First-principles data

MgF2 (Pnma) by HSE06 → calculated band gap 8.30 eV; vs lab value: MgF2 (P42/mnm): band gap = 12.4 eV (reflectance)
GeSeSr3 (#156) by HSE06@PBE → calculated band gap 0.97 eV
FeGa2LaPt (#119) by PBE → calculated band gap 0.00 eV
AgCoMn2Sb2 (#160), -2% uniaxial strain parallel to [11-20] by vdW-DF-C09 → calculated band gap 0.00 eV